At the rev-vdW-DF2 level, Nb₂AsP (Cm) shows an atomic volume of 17.0 Å³/atom. According to PBEsol, MoZrHfN₂ (R3m) has a lowest q = 0 optical phonon frequency ν_opt (minus sign if imaginary) of 84.85 cm^-1, a ρ_ab (phonon-limited, 300 K) of 50.22 μΩ cm, a phonon-limited resistivity along the c axis at 300 K of 33.47 μΩ cm, a λ_ep of 0.879 and an average distance an electron travels between collisions at 300 K of 2.869 nm. At the HSE06 level, AuAgLi₆O₂ (P6̄m2) shows a density ρ of 4.032 g/cm³, a mean nearest-neighbor separation of 2.075 Å, a cell parameter a of 5.848 Å, a c lattice constant of 5.264 Å and a ⟨d_NN⟩ (Li site, 2-fold coordination) of 1.857 Å. At the TPSS level, beta-SrCN₂ (external pressure of 6 GPa) shows a hole effective mass m_h* harmonically averaged over directions of 0.828 m₀. At the r²SCAN level, Heusler AlRu₂Ta shows a formation enthalpy of -0.83 eV per atom. According to HSE06, Li₃PSe₄ (I4̄2m) has a CBM effective mass of 0.98 m₀. According to PBEsol, TaSi (Immm) has an atomic volume of 16.1 Å³/atom. At the PET-MAD-S 1.6 (machine-learned potential) level, BaPd2As2 (P4/mmm) shows a lowest q = 0 optical phonon frequency ν_opt (minus sign if imaginary) of 82.03 cm^-1. According to GFN1-xTB (tight binding), Al₃BP₄ (Pmm2) has an atomic volume of 19.0 Å³/atom. At the AM05 level, Si₅C₃ (I4̄2m) (+1.5% strain applied along the [001] axis) shows a calculated bandgap energy of 0.17 eV. According to r²SCAN, Zn₂Hg₂Se₃Te (Cm) has a lowest q = 0 optical phonon frequency ν_opt (minus sign if imaginary) of 20.15 cm^-1. According to r2SCAN+D3(BJ), AgMgCl₃ (R3̄) has a calculated minimum direct band gap of 3.790 eV. According to r²SCAN, H₄SnNI₃ (R3) has a lowest q = 0 optical phonon frequency ν_opt (minus sign if imaginary) of 34.62 cm^-1. At the MACE-MPA-0 (machine-learned potential) level, Ta3NbNi2 (Fmm2) shows an atomic volume of 15.8 Å³/atom. At the r²SCAN level, Rh₃Ru (Cmmm) shows a room-temperature resistivity of 7.4 μΩ cm. At the MACE-MPA-0 (machine-learned potential) level, RuNb₂ (C2/m) shows an atomic volume of 16.6 Å³/atom. At the PET-MAD-S 1.6 (machine-learned potential) level, ZnCuTiMg (F4̄3m) (remark: without LO-TO splitting) shows a maximum zone-center phonon frequency (no LO-TO splitting) of 293 cm^-1. According to vdW-DF2, PdCu₄La (F4̄3m) has a density of electronic states g(E) within roughly 0.2 eV on either side of the Fermi level of 0.588 states/eV per atom. At the PET-OMat-S (machine-learned potential) level, TaNO (C2/m) shows a relative energy vs. the P21/c polymorph of 19.65 meV per atom. According to MACE-MPA-0 (machine-learned potential), AlPt₂ (I4/mmm) (remark: without LO-TO splitting) has a maximum zone-center phonon frequency (no LO-TO splitting) of 276 cm^-1. At the r2SCAN+D3(BJ)-ATM level, CdPd₂Ca₂ (Immm) shows an atomic volume of 22.3 Å³/atom. According to PBEsol+D3(BJ), In₂MgSeS₃ (P1) (+3.6% strain applied along the [100] axis) has a calculated minimum direct band gap of 1.628 eV. According to PBEsol, MoTi₃N₄ (P6̄m2) (at the lattice parameters of W₃MoN₄) has a ρ_ab (phonon-limited, 300 K) of 53.80 μΩ cm, a phonon-limited resistivity along the c axis at 300 K of 57.50 μΩ cm, a λ_ep of 0.476 and an average distance an electron travels between collisions at 300 K of 3.050 nm. According to r²SCAN, CuSr₂O₃ (Immm) (+1% strain applied along the [001] axis) has an atomic volume of 14.5 Å³/atom. When unstrained CuSr2O3 (Immm) is measured, the volume is 14.54 Å³/atom (diffraction).